Simulation summary

ordered GaP0.5As0.5 (R3m) / RPBE / mean atomic volume: 24 Å^3/atom
NaMgAs (P4/nmm), biaxial ε∥ = -2.4%, (001) plane / SevenNet-0+D3(BJ) (machine-learned potential) / mean atomic volume: 21 Å^3/atom [lab value: unstrained NaMgAs (P4/nmm): volume 23.26 Å³/atom (diffraction)]